Computed values

Cs2ZnMnF6 [Fm-3m, No. 225] | DFT-r2SCAN | volume 15.5 Å³/atom
CsLi4Cl5 [Pmmn, No. 59] | DFT-PBE | calculated band gap 5.35 eV
GdBi2O4Br [P4/mmm] | DFT-HSE06 | calculated band gap 2.26 eV
LiDyO2 [P2_1/c, No. 14] | DFT-HSE06 (remark: 4f levels left out) | calculated least direct gap 5.59 eV
sodium manganese(III) oxide (NaMnO2) [Pnnm, No. 58] | r²SCAN+U+rVV10 | volume 11.1 Å³/atom; vs measured: NaMnO2 (C2/m): volume = 10.70 Å³/atom (diffraction)
BaB3C3 clathrate | DFT-PBE | bulk modulus 215 GPa
MnGe2F6 [P4_2/m, No. 84] | r²SCAN+U | largest atomic moment 4.28 μB | magnetisation 0.00 T | lead of parallel spins over the best other order -1 meV per magnetic atom
C3H4O2Se [P-1, No. 2] | r²SCAN+rVV10 | formation energy -0.35 eV/atom